First-principles data

rock salt zinc monoxide (Fm-3m), at 3 GPa | PET-OMAD-S (machine-learned potential) (remark: without LO-TO splitting) | highest optical phonon frequency at Γ: 266 cm-1; vs measured: ZnO (P63mc) at ambient pressure: highest zone-centre phonon = 551.7 cm⁻¹ (single crystal, 10 K, inelastic neutron scattering)
common salt, at 2 GPa | PBEsol (remark: doubtful; without LO-TO splitting) | highest optical phonon frequency at Γ: 201 cm-1; vs measured: NaCl (Fm-3m): highest zone-centre phonon = 164 cm⁻¹ (film, far-infrared transmission)